{"formula": "Al3B2NAs4", "sg": "R3m", "xc": "SOGGA", "density of electronic states g(E) within roughly 0.2 eV on either side of the Fermi level [states/eV per atom]": 0.167}
{"formula": "Al2O3", "sg": "Cmc21", "case": "+3% (001) biaxial strain, out-of-plane dimension fixed", "xc": "PET-OMat-S (machine-learned potential)", "E_strain [meV atom⁻¹]": 21.14, "mean in-plane stress σ_∥ (positive = tensile) [GPa]": 7.949}
{"formula": "fcc Pd", "lab value": "band gap = 0 eV (a metal, no gap)", "xc": "HISS", "calculated band gap [eV]": 0.00}
{"formula": "BaSb2Bi", "sg": "C2/m", "xc": "r2SCAN", "E_form [eV per atom]": -0.60}
{"formula": "chalcopyrite AgAlSe2", "case": "under uniaxial strain of +2% in the [001] direction", "lab value": "unstrained AgAlSe2 (I-42d): band gap = 2.55 eV", "xc": "PBEsol", "calculated minimum direct band gap [eV]": 1.063}
{"formula": "GaBNAs", "sg": "P-6m2", "case": "-1% equibiaxial strain in (0001)", "xc": "rev-vdW-DF2", "remark": "doubtful: the gap is so narrow that the bands may be crossed or inverted", "calculated band gap [eV]": 0.13}
{"formula": "ZrAg5", "sg": "P4/mmm", "xc": "r2SCAN+rVV10", "calculated band gap [eV]": 0.00}
{"formula": "LaLuCu2O2S2", "sg": "P4mm", "xc": "SevenNet-0 (machine-learned potential)", "E_form [eV per atom]": -2.04}
{"formula": "Hf3CB2", "sg": "I4/mmm", "xc": "SevenNet-l3i5 (machine-learned potential)", "E_form [eV per atom]": -0.62}
{"formula": "HgMn3STe3", "sg": "Amm2", "xc": "MACE-MPA-0 (machine-learned potential)", "remark": "not the ground state", "E_form [eV per atom]": -0.19}
{"formula": "Ag2PbCdCl6", "sg": "R3", "xc": "GW (G₀W₀@r2SCAN)", "calculated minimum direct band gap [eV]": 4.659}
{"formula": "magnetite (Fe3O4)", "sg": "Fd-3m", "case": "P = 15 GPa", "lab value": "Fe3O4 (Fd-3m) at ambient pressure: ordered moment = 4 μB (powder, for Fe, 298 K, A (tetrahedral) site, room temperature uncertain)", "xc": "HSE06", "remark": "doubtful: the run may have ended in a false, metastable or unconverged electronic or spin state", "maximum local spin moment [Bohr magnetons]": 3.991}
{"formula": "NiAu4Cu", "sg": "P4/mmm", "xc": "PBEsol", "density of electronic states g(E) within roughly 0.2 eV on either side of the Fermi level [states/eV per atom]": 0.454, "G_H [GPa]": 36.63, "E_Hill [GPa]": 102.9, "elastic stiffness constant C11 [GPa]": 214.3, "elastic stiffness constant C12 [GPa]": 153.5, "elastic stiffness constant C13 [GPa]": 171.7}
{"formula": "VTiCN", "sg": "P2/m", "xc": "AM05", "density of electronic states g(E) within roughly 0.2 eV on either side of the Fermi level [states/eV per atom]": 0.419}
{"formula": "Sc6InGa2S3", "sg": "C2/m", "xc": "MACE-MPA-0 (machine-learned potential)", "G_H [GPa]": 45.27, "E_Hill [GPa]": 115.5, "maximum zone-centre vibrational frequency of the computational cell [cm-1]": 335.1, "E_mix (ref. Sc2InS and Sc2GaS, both R-3m) [meV atom⁻¹]": 17.34, "VRH Poisson's ratio": 0.276, "polycrystalline longitudinal elastic wave velocity v_l [km s⁻¹]": 5.825}
{"formula": "K2PdS2", "sg": "Immm", "xc": "PBEsol", "calculated minimum direct band gap [eV]": 1.597}
{"formula": "Ba2InBiO6", "sg": "R-3", "xc": "MACE-MPA-0 (machine-learned potential)", "remark": "without LO-TO splitting", "highest phonon wavenumber at q = 0 (without LO–TO splitting) [cm-1]": 634}
{"formula": "In3Ga3AlSb7", "sg": "R3m", "xc": "BEEF-vdW", "remark": "doubtful: it includes the strain energy of another functional's geometry", "E_form [eV per atom]": -0.11}
{"formula": "Cu2CdSnSSe3", "sg": "Cm", "xc": "r2SCAN", "lattice parameter along the a axis [angstrom]": 8.174, "cell length b [angstrom]": 8.183, "lattice parameter c [angstrom]": 6.964, "D_calc [g/cm³]": 5.501, "average nearest-neighbour interatomic distance [angstrom]": 2.396, "angle between the a and c axes of the conventional cell [°]": 125.6}
{"formula": "PdIn", "sg": "P213", "lab value": "PdIn (B2, Pm-3m): band gap = 0 eV (a metal, no gap)", "xc": "HSE06", "calculated band gap [eV]": 0.00}
{"formula": "antiperovskite Ba3SnO", "sg": "Pm-3m", "lab value": "a = 5.448 Å (antiperovskite)", "xc": "r2SCAN", "lattice parameter along the a axis [angstrom]": 5.468, "D_calc [g/cm³]": 5.554, "average nearest-neighbour interatomic distance [angstrom]": 2.960, "average distance from Ba to its 2 nearest neighbors [angstrom]": 2.734}
{"formula": "ordered AlP0.4As0.6", "sg": "I-4m2", "case": "-1% equibiaxial strain in (110)", "xc": "LDA", "E_strain [meV atom⁻¹]": 1.665, "mean in-plane stress σ_∥ (positive = tensile) [GPa]": -1.262}
{"formula": "Mo3Ir", "sg": "Pm-3n", "case": "at 7.5 GPa", "xc": "r2SCAN", "atomic volume [Å^3/atom]": 15.0}
{"formula": "CdHg3TeSSe2", "sg": "Amm2", "xc": "r2SCAN+rVV10+SOC", "remark": "doubtful: it includes the strain energy of another functional's geometry", "E_form [eV per atom]": -0.31}
{"formula": "La5Lu3O12", "sg": "Pm", "xc": "MACE-MPA-0+D3(BJ) (machine-learned potential)", "remark": "doubtful: the cell and its end members may not have kept one structure", "E_mix (ref. La2O3 and Lu2O3, both Pnma) [meV atom⁻¹]": 73.64}
{"formula": "Hf2N2S", "sg": "P-3m1", "case": "P = 8 GPa", "xc": "HSE06", "calculated minimum direct band gap [eV]": 3.017}
{"formula": "Pt2Ag", "sg": "P-3m1", "xc": "LDA", "atomic volume [Å^3/atom]": 15.1}
{"formula": "Sn2Se5", "sg": "C2/m", "xc": "HSE06", "D_calc [g/cm³]": 4.869, "average nearest-neighbour interatomic distance [angstrom]": 2.557, "lattice parameter along the a axis [angstrom]": 13.83, "cell length b [angstrom]": 3.893, "lattice parameter c [angstrom]": 9.183, "angle between the a and c axes of the conventional cell [°]": 119.3}
{"formula": "LiLuS2", "sg": "R-3m", "xc": "vdW-DF2", "lowest ω_opt(Γ) (< 0 if imaginary) [cm-1]": 134.4}
{"formula": "LiScIrP", "sg": "F-43m", "xc": "PBEsol", "remark": "without LO-TO splitting", "highest phonon wavenumber at q = 0 (without LO–TO splitting) [cm-1]": 402}
{"formula": "Mg2BN2Cl", "sg": "C2/c", "lab value": "Mg2BN2Cl (Pbca): volume = 14.26 Å³/atom (diffraction)", "xc": "B3LYP", "atomic volume [Å^3/atom]": 15.2}
{"formula": "Cd2Zn3S2Te3", "sg": "R3m", "xc": "LDA", "atomic volume [Å^3/atom]": 25.5}